DFT results

DFT (r2SCAN) predicts that O$_6$SnSr$_2$Zr (space group I4/m) (+1.5% biaxial strain parallel to (001)) has a lattice parameter a of 5.829 Å, a lattice constant c of 8.206 Å, a D$_{calc}$ of 5.732 g cm⁻³, a mean NN distance of 2.181 Å, a min. O–1NN distance of 2.038 Å and a distance from oxygen to the furthest atom in its first coordination sphere of 2.109 Å. PBE+D3(BJ) gives MoSe$_2$Te$_2$Ti (space group Pm) a lattice parameter a of 5.985 Å, a b-axis lattice constant of 3.456 Å, a lattice constant c of 13.16 Å, a D$_{calc}$ of 6.872 g cm⁻³, a mean NN distance of 2.598 Å and a lattice parameter β (conventional cell) of 98.53 °. DFT-PBEsol gives AsMo (space group I4$_1$md) (-0.5% biaxial strain parallel to (001)) a lattice parameter a of 3.310 Å, a lattice constant c of 11.57 Å, a D$_{calc}$ of 8.957 g cm⁻³, a mean NN distance of 2.529 Å, a min. Mo–1NN distance of 2.529 Å and a distance from molybdenum to the furthest atom in its first coordination sphere of 2.545 Å. DFT-PBEsol gives AgCoSi$_2$ (space group Pmc2$_1$) a lattice parameter a of 3.351 Å, a b-axis lattice constant of 6.092 Å, a lattice constant c of 5.376 Å, a D$_{calc}$ of 6.748 g cm⁻³, a mean NN distance of 2.320 Å and a min. Co–1NN distance of 2.250 Å. DFT-PBEsol predicts that F$_3$LiMn (space group P2$_1$3) (remark: not the ground state) has a lattice parameter a of 6.094 Å, a D$_{calc}$ of 3.489 g cm⁻³ and a mean NN distance of 1.961 Å. DFT-PBEsol gives C$_6$CrTa$_3$V$_2$ (space group C2/m) (+1.6% biaxial strain parallel to (100)) a lattice parameter a of 9.859 Å, a b-axis lattice constant of 3.111 Å, a lattice constant c of 8.708 Å, a D$_{calc}$ of 10.55 g cm⁻³, a mean NN distance of 2.131 Å and a min. Cr–1NN distance of 2.105 Å. DFT (r2SCAN) predicts that O3-type CoNaO$_2$ has a lattice parameter a of 2.885 Å, a lattice constant c of 15.44 Å, a D$_{calc}$ of 5.099 g cm⁻³ and a mean NN distance of 2.027 Å. Experiment gives it a = 2.889, c = 15.609 Å (O3 three-layer trigonal, single crystal, hexagonal setting, single-crystal diffraction). DFT-PBEsol gives cubic AlLaO$_3$ a lattice parameter a of 3.771 Å, a D$_{calc}$ of 6.622 g cm⁻³ and a mean NN distance of 2.042 Å. In the lab, AlLaO3 (Pm-3m) shows a = 3.778 Å (perovskite). In the lab, AlLaO3 (perovskite, R-3c) shows a density of 6.532 g/cm³ (from unit-cell volume).